At the CAM-B3LYP level, trirutile-type Ta2NiO6 (at the r2SCAN+U geometry) shows a calculated lowest direct bandgap of 7.64 eV. When MgCO3 (R-3c) is measured, the volume is 9.32 Å³/atom (diffraction). At the MS2 level, magnesite (MgCO3) (space group R-3c) shows a volume per atom of 9.2 Å^3/atom.